At the PET-OMAD-S (machine-learned potential) level, K2HgSnTe4 (I-42m, No. 121) (keeping the Rb2HgSnTe4 lattice) shows a min. optical phonon freq. at Γ (imag. as negative) of 25.61 cm^-1.
At the DFT (PBEsol) level, Li2O (Pnma) (+1% uniaxial strain along [010]) shows a mean atomic volume of 8 A^3/atom. Measurements on unstrained Li2O (Fm-3m) find a volume of 8.26 Å³/atom (diffraction).